Computed values

According to PET-OMAD-S+D3(BJ) (machine-learned potential), AlSiS (space group R-3m) has a mean lattice thermal conductivity at 300 K of 19.98 W/(m K), a lattice thermal conductivity across the c axis at 300 K of 28.04 W/(m K), a lattice thermal conductivity along the c axis at 300 K of 3.848 W/(m K) and a mean lattice thermal conductivity at 300 K with a single isotope of each element of 20.27 W/(m K). According to optB88-vdW, triclinic Ga<sub>2</sub>AuAgTe<sub>4</sub> (space group P1) (remark: doubtful: it includes the strain energy of another functional's geometry) has a formation energy of -0.12 eV/atom. At the PET-OMat-S (machine-learned potential) level, monoclinic AuSbTe (space group C2/c) (remark: without LO-TO splitting) shows a highest zone-center phonon frequency of 150 cm-1. In experiments on it, the highest zone-centre phonon is 159 cm⁻¹ (micro-Raman). According to HSE06, YSc3Pd4 (space group P4/mmm) has a density of states within about 0.2 eV of the Fermi level of 0.495 states/eV per atom. At the HSE06 level, tetragonal Cu<sub>3</sub>Rh<sub>2</sub> (space group I4/mmm) (16 GPa) (remark: doubtful) shows a net magnetic moment of 0.39 μB/atom. According to PBEsol, MgPdO3 (space group P6322) has a static dielectric constant of 12.4. According to HISS, Bi2O2Te (space group I4/mmm) (remark: without LO-TO splitting) has a highest zone-center phonon frequency of 408 cm-1. According to r2SCAN, Mg2SnPbS2Se2 (space group Cm) (-2% uniaxial strain along [001]) has a volume of 23.0 Å³/atom. According to r2SCAN, SrCaRh4Sn4 (space group Cmmm) (+3% uniaxial strain along [001]) (remark: without LO-TO splitting) has a highest zone-center phonon frequency of 224 cm-1. At the PET-OMAD-S (machine-learned potential) level, orthorhombic SrBa<sub>2</sub>S<sub>3</sub> (space group Immm) shows a lowest optical phonon at the zone centre (negative if imaginary) of 75.22 cm⁻¹. According to r2SCAN, hexagonal Pt<sub>3</sub>SrSi<sub>2</sub> (space group P6/mmm) (constrained to the SrPt<sub>3</sub>Ga<sub>2</sub> lattice) has a density of states within about 0.2 eV of the Fermi level of 0.552 states/eV per atom. According to MACE-MPA-0 (machine-learned potential), Rh2O3(II)-type gallium sesquioxide (-1% axial strain in the [001] direction) has a volume of 9.7 Å³/atom. Experiment gives unstrained Ga2O3 (C2/m) a volume of 10.44 Å³/atom (273 K, diffraction). At the PBEsol level, monoclinic calcium wolframate (CaWO<sub>4</sub>) (space group P2/c) ((100) plane strained biaxially by +1.6%) (remark: without LO-TO splitting) shows a highest zone-center phonon frequency of 887 cm-1. Measurements on unstrained CaWO4 (I41/a) find a highest zone-centre phonon of 910 cm⁻¹ (spontaneous Raman). According to HSE06, LuTiSbO6 (space group P312) has a calculated smallest direct gap of 4.620 eV. At the PET-OMat-S (machine-learned potential) level, rhombohedral Ga<sub>2</sub>HgSe<sub>2</sub> (space group R-3m) (remark: doubtful: it relaxed to a cell whose proportions differ from the given one's by over 8%) shows a formation energy of -0.46 eV/atom. According to HSE06, hexagonal NiBaAs (space group P-6m2) has a bulk modulus of 65 GPa.